Calculated properties

Task: estimate the DFT-PBE result for Al₃ScN₄ in Pm3̄m, No. 221.
Answer: volume 9.4 Å3/atom

Q: What does r2SCAN+D3(BJ) give for Al₄Ga₂P₃Sb₃ in Pm, No. 6?
A: The volume is 24.3 Å3/atom.

Task: estimate the MACE-MPA-0 (machine-learned potential) result for PbSn₂Sr in P4/mmm, No. 123.
Answer: volume 30.1 Å3/atom

Task: estimate the DFT-PBEsol result for GaIn₃P₄ in P4̄3m, No. 215.
Answer: volume 24.0 Å3/atom

Task: estimate the DFT-PBE result for HgMn₂S₃ in Imm2, No. 44.
Answer: volume 23.7 Å3/atom

Q: What does DFT-PBE give for Cu in Fm-3m?
A: The volume is 12.0 Å3/atom.
In the lab, it shows a volume of 11.81 Å³/atom (diffraction).

Q: What does PBE+D3(BJ) give for HfZrS2Se2 in Cm?
A: The volume is 23.0 Å3/atom.

Q: What does EAM (force field) give for 2H-Ag?
A: The volume is 17.1 Å3/atom.
As measured, it has a volume of 17.81 Å³/atom (diffraction).

Q: What does DFT-PBE give for AgTaS3 in Cmcm?
A: The volume is 18.9 Å3/atom.
In the lab, AgTaS3 (Cmcm) shows a volume of 18.39 Å³/atom (diffraction).

Q: What does PET-MAD-S 1.6 (machine-learned potential) give for Ag₄Sc₃Mg in Im3̄m, No. 229?
A: The volume is 19.7 Å3/atom.

Task: estimate the PET-MAD-S 1.6 (machine-learned potential) result for SiO₂ in Cc, No. 9.
Answer: volume 15.0 Å3/atom
In the lab, it shows a volume of 14.74 Å³/atom (diffraction).

Task: estimate the PW91 result for InNb₃ in Pm3̄n, No. 223.
Answer: volume 18.9 Å3/atom
Experimentally, it has a volume of 18.64 Å³/atom (diffraction).

Task: estimate the MACE-MPA-0 (machine-learned potential) result for PdFe in R3̄m, No. 166.
Answer: volume 14.1 Å3/atom

Q: What does PET-MAD-S 1.6 (machine-learned potential) give for ZrHfN₂ in P4/mmm, No. 123?
A: The volume is 11.9 Å3/atom.

Task: estimate the rigid-ion Morse (force field) result for akimotoite (MgSiO₃) in R3̄, No. 148.
Answer: volume 9.3 Å3/atom
As measured, it has a volume of 8.75 Å³/atom (diffraction).

Q: What does DFT-PBEsol give for Ta2O5 in Cmmm?
A: The volume is 13.8 Å3/atom.
Experiment gives Ta2O5 (Pmmm) a volume of 12.73 Å³/atom (diffraction).